{"compound": "LaPbO2Br", "space_group": "I4mm, No. 107", "system": "+1% isotropic strain within the (001) plane", "method": "r2SCAN meta-GGA", "mean atomic volume [Å3/atom]": 22.5}
{"compound": "Mo2NbSi2", "space_group": "P4/mbm, No. 127", "method": "DFT (PBEsol)", "remark": "without LO-TO splitting", "highest Γ-point phonon frequency [cm-1]": 455}
{"compound": "monoclinic Cu2SiS3", "space_group": "Cc", "system": "+1.5% biaxial strain in the (001) plane", "method": "r2SCAN+D3(BJ)", "mean high-frequency relative permittivity": 7.813, "long-wavelength refractive index n_∞ averaged over polarisation directions": 2.795}
{"compound": "CaMgAu2Zn", "space_group": "F222, No. 22", "method": "r2SCAN+D3(BJ)-ATM+SOC", "mean atomic volume [Å3/atom]": 20.4}
{"compound": "MgCd3S4", "space_group": "P3m1", "method": "r2SCAN meta-GGA", "ε(0)": 8.2}
{"compound": "CsIrTe2", "space_group": "P6_3/mmc, No. 194", "method": "HSE06 hybrid DFT", "calculated minimum direct band gap [eV]": 1.626, "hole effective mass (harmonic mean over directions) [m_0]": 0.974, "G_Hill [GPa]": 27.22, "Young's modulus (Voigt–Reuss–Hill average) [GPa]": 68.85, "C11 [GPa]": 111.1, "C12 [GPa]": 40.53}
{"compound": "Mg4Nb2Pd3Au3", "space_group": "I4/mmm, No. 139", "method": "DFT-LDA", "remark": "doubtful: it includes the strain energy of another functional's geometry", "excess enthalpy over a mechanical mixture of P4/mmm Mg2NbPd3 and P4/mmm Mg2NbAu3 [meV atom⁻¹]": 2.570}
{"compound": "Sc2GaAl2N5", "space_group": "R3m, No. 160", "method": "r2SCAN meta-GGA", "electron band mass [m_0]": 0.47}
{"compound": "CuBiS2", "space_group": "I-42d, No. 122", "method": "DFT (PBEsol)", "mean atomic volume [Å3/atom]": 23.5, "measured": "CuBiS2 (Pnma): volume 21.81 Å³/atom (diffraction)"}
{"compound": "MgZn3Se3Te", "space_group": "Amm2, No. 38", "system": "+1.5% isotropic strain within the (001) plane", "method": "r2SCAN meta-GGA", "calculated bandgap energy [eV]": 1.74}
{"compound": "LiNiBr4", "space_group": "I-4, No. 82", "method": "r2SCAN0", "remark": "not the ground state", "maximum spin magnetic moment on a single atom [μB]": 1.905}
{"compound": "TaRhAu2", "space_group": "P4/mmm, No. 123", "system": "in the unit cell of TaRhNi2", "method": "WC", "density of states N(E) averaged over approximately E_F ± 0.2 eV [states/eV per atom]": 1.137, "⟨v_F⟩ [10⁵ m/s]": 2.596}
{"compound": "YNb3Al8", "space_group": "R3m, No. 160", "method": "MACE-MPA-0 (machine-learned potential)", "compression modulus [GPa]": 148}
{"compound": "CaAg4P2", "space_group": "Cmmm, No. 65", "method": "HSE06 hybrid DFT", "softest optical mode frequency at q = 0 (negative if unstable) [cm-1]": 69.34}
{"compound": "boron nitride", "space_group": "P-6m2, No. 187", "system": "ε_[0001] = +1%, uniaxial", "method": "r2SCAN+rVV10", "remark": "without LO-TO splitting", "highest Γ-point phonon frequency [cm-1]": 1375, "measured": "unstrained BN (hexagonal, AA' stacking, P63/mmc): highest zone-centre phonon 1367 cm⁻¹ (infrared spectroscopy)"}
{"compound": "cadmium germanium phosphide chalcopyrite", "system": "uniaxially strained by -1.5% along [001], zero transverse strain", "method": "DFT (PBEsol)", "softest optical mode frequency at q = 0 (negative if unstable) [cm-1]": 58.10}
{"compound": "NaYSSe", "space_group": "R3m, No. 160", "method": "DD-r2SCANH", "calculated bandgap energy [eV]": 3.35}
{"compound": "silver aluminium selenide", "space_group": "P-4m2, No. 115", "system": "+0.75% isotropic strain within the (001) plane", "method": "r2SCAN meta-GGA", "a [Å]": 3.968, "c-axis length [Å]": 6.272, "D_calc [g/cc]": 4.924, "average distance from each atom to its closest neighbor [Å]": 2.475, "smallest first-neighbour distance of aluminum [Å]": 2.417, "distance from aluminum to the furthest atom in its first coordination sphere [Å]": 2.417, "measured": "unstrained AgAlSe2 (chalcopyrite, I-42d): density 5.07 g/cm³ (X-ray)"}
{"compound": "InAlPSb", "space_group": "Pmm2", "method": "PBEsol on HSE06 bands + spin-orbit coupling", "one-third of the trace of the electron mobility tensor at 300 K [cm2/V·s]": 1511, "directionally averaged hole mobility at 300 K [cm2/V·s]": 486.8}
{"compound": "calcium peroxide", "space_group": "Cmcm, No. 63", "system": "+3% isotropic strain within the (001) plane", "method": "r2SCAN meta-GGA", "softest optical mode frequency at q = 0 (negative if unstable) [cm-1]": 48.11}
{"compound": "Mg2ScZrAu2Cu2", "space_group": "P-4m2, No. 115", "system": "in the unit cell of Mg2ScZrAu2Ag2", "method": "r2SCAN meta-GGA", "resistivity ρ at 300 K [μΩ·cm]": 37.0}
{"compound": "Pb3Hg5S6Se2", "space_group": "P3m1, No. 156", "method": "HISS", "calculated minimum direct band gap [eV]": 0.775}
{"compound": "TaNb6Zn", "space_group": "Pm-3, No. 200", "method": "BEEF-vdW", "density of states N(E) averaged over approximately E_F ± 0.2 eV [states/eV per atom]": 1.176}
{"compound": "anti-NiAs-type niobium mononitride", "system": "ε_[1-100] = -0.75%, uniaxial", "method": "DFT (PBEsol)", "remark": "without LO-TO splitting", "highest Γ-point phonon frequency [cm-1]": 664}